Calculated properties

## schreibersite (Fe₃P)
rev-vdW-DF2 results
local spin moment on Fe: 2.14 Bohr magnetons
experiment: ordered moment = 2.12 μB (for Fe, neutron diffraction)

## BaFe12O19 in P63/mmc, on the r2SCAN+U structure
PBEsol with its own U and V results
local spin moment on Fe: 3.90 Bohr magnetons
experiment: ordered moment = 4.27 μB (single crystal, for Fe, 4 K, single-crystal neutron diffraction)